Computed values

ordered Cd$_{0.5}$Zn$_{0.5}$S$_{0.5}$Se$_{0.5}$ (space group P3m1, trigonal) (biaxial ε$_∥$ = -1%, (0001) plane) was studied in HSE06@PBE, where its calculated band gap E$_g$ equals 2.00 eV. Measurements on Cd0.5Zn0.5S0.5Se0.5 (wurtzite, P63mc) find a band gap of 2.45 eV (film, 300 K, optical transmission).